DFT results

L1₁-ordered CuPt, V(Pt)⁰, 32 atoms/cell by PW91 → average DOS within approximately ±0.4 eV of the Fermi level 0.533 states/eV per atom
AlBaSiH (P3m1) by HSE03 → calculated energy gap 1.0 eV
Mo2MnMgN4 (P-3m1) by DFT-HSE06 → maximum spin magnetic moment on a single atom 3.764 μ_B
AlSc2YN4 (R3m) by MACE-MPA-0 (machine-learned potential) (remark: without LO-TO splitting) → maximum zone-center phonon frequency (no LO-TO splitting) 656 cm^-1
titanium diselenide (TiSe2), Hf(Ti) in a sheet, x_Hf = 14.3% by DFT-PBE → E_vac − E_F 5.3 eV
CdLi2SiO4 (Pmn21) by MACE-MPA-0 (machine-learned potential) → mean atomic volume 12 A^3/atom [expt.: CdLi2SiO4 (Pnma): volume = 11.11 Å³/atom (diffraction)]
Ga2Sc3N5 (C2/m) by DFT-PBE → average distance between Ga and its 6 nearest neighbours 2.197 Å
ZnMgO2 (010) surface (Cm), thickness t = 5.0 Å by DFT (LDA) (remark: doubtful: it includes the strain energy of another functional's geometry) → surface energy γ 1.4 J m⁻²
TiNbRu4Al2 (R-3m), (11-20) surface, 6.4 Å film by DFT-r2SCAN (remark: doubtful: it includes the strain energy of another functional's geometry) → surface energy γ 2.7 J m⁻²
bismuth selenoiodide (BiSeI) (Pnma) by DFT-HSE06 → calculated minimum direct band gap 2.169 eV [expt.: BiSeI (Pnma): smallest direct gap = 1.39 eV (film, room-temperature photoluminescence peak)]
Pb3SSeTe (11-20) surface (P3m1), thickness t = 6.5 Å by PW91 → conduction band minimum below the vacuum level 4.0 eV
Rh3W (0001) surface (P63/mmc), thickness t = 4.3 Å by DFT-PBEsol → average nearest-neighbor distance 2.511 Å, vertical distance between the film's topmost and bottommost nuclei 2.146 Å, minimum atomic pair distance r_min 2.511 Å
monoclinic ZrO2 (P21/c), (010) surface, 7.9 Å film by DFT (LDA) → conduction band minimum below the vacuum level 1.9 eV [expt.: ZrO2 (phase not stated): electron affinity = 2.07 eV]
Ti2PtNiSi2 (Pmc21), neutral Ti-on-Pt antisite, 24-atom cell, from the pure elements by DFT-r2SCAN (remark: doubtful: it includes the strain energy of another functional's geometry) → defect formation enthalpy ΔH_f 1.8 eV
CaCl2 (R-3m), S substituting for Cl, 1 in 32 by r2SCAN+D3(BJ) (remark: doubtful: the run may have ended in a false, metastable or unconverged electronic or spin state) → unit cell dimension a 4.189 Å, c lattice constant 15.42 Å, average distance from the dopant site to its 3 nearest neighbors 2.895 Å, change in average atomic volume -4.720 %
AlNaGe (100) surface (P4/nmm), thickness t = 10.5 Å by DFT-PBE → E_vac − E_F 3.5 eV
Sn2Si4C5Ge (Cm) by DFT-PBEsol → mean atomic volume 13 A^3/atom
Pb3La5 (P63/mcm), Cd(Pb), x_Cd = 16.7% by DFT-r2SCAN → unit cell dimension a 9.582 Å, c lattice constant 7.128 Å, average distance from the dopant site to its 11 nearest neighbors 3.595 Å, change in average atomic volume -0.566 %
RuMoSi (110) surface (F-43m), thickness t = 8.1 Å by DFT-r2SCAN → average DOS within approximately ±0.2 eV of the Fermi level 0.625 states/eV per atom
Mo2W2Se7Te (Cm), Mo(Se)⁰ (site 1 of 7), 24-atom supercell, referenced to the pure elements by DFT (LDA) (remark: doubtful: it includes the strain energy of another functional's geometry) → defect formation enthalpy ΔH_f 5.4 eV
MoW3S5Se3 (Cm), V(S)⁰ (site 3 of 5), 24 atoms/cell by DFT-HSE06 → calculated widest DOS gap near the Fermi level E_F 1.081 eV, calculated E_LUMO − E_HOMO 1.081 eV
orthorhombic silver(II) fluoride, two-dimensional (2D) nanosheet, number of layers: 2 by vdW-DF → E_vac − E_F 7.4 eV
HfTaTiRuO8 (P-1) by SevenNet-0 (machine-learned potential) → K_0 210 GPa
WNbS2Se2 (P3m1), V(Se)⁰ (next to 3 W), 24-atom supercell, referenced to the pure elements by MACE-MPA-0 (machine-learned potential) (remark: doubtful: it includes the strain energy of another functional's geometry) → defect formation enthalpy ΔH_f 2.4 eV
WIn6O12 (R-3) by MACE-MPA-0 (machine-learned potential) → mean atomic volume 13 A^3/atom [expt.: volume = 12.19 Å³/atom (diffraction)]
GeBi2Te4 (I-4m2) by DFT-PBEsol → E_form 0.0 eV per atom [expt.: GeBi2Te4 (R-3m): formation enthalpy = -149.8 kJ/mol (298 K, EMF)]
Pb2SSe (P3m1), (11-20) surface, 10.4 Å film by DFT-HSE06 → IP 4.8 eV
CuAl (C2/m) by DFT (LDA) (remark: doubtful: it includes the strain energy of another functional's geometry) → E_form -0.1 eV per atom [expt.: CuAl (η2, C2/m): formation enthalpy = -39.9 kJ/mol, or -0.207 eV/atom]
Pb2SeTe (11-20) surface (R-3m), thickness t = 8.9 Å by DFT-HSE06 → IP 5.1 eV
La4N2Se3 (Pnnm), (100) surface, 7.2 Å film by DFT-PBE → surface energy γ 0.6 J m⁻²
Al3In2ScN6 (P3m1) by RPBE → harmonic mean of the directional hole effective masses 0.536 mₑ
HgSnN2 (R3m), (11-20) surface, 5.4 Å film by DFT-PBEsol → average nearest-neighbor distance 2.027 Å, vertical distance between the film's topmost and bottommost nuclei 3.988 Å, minimum atomic pair distance r_min 1.972 Å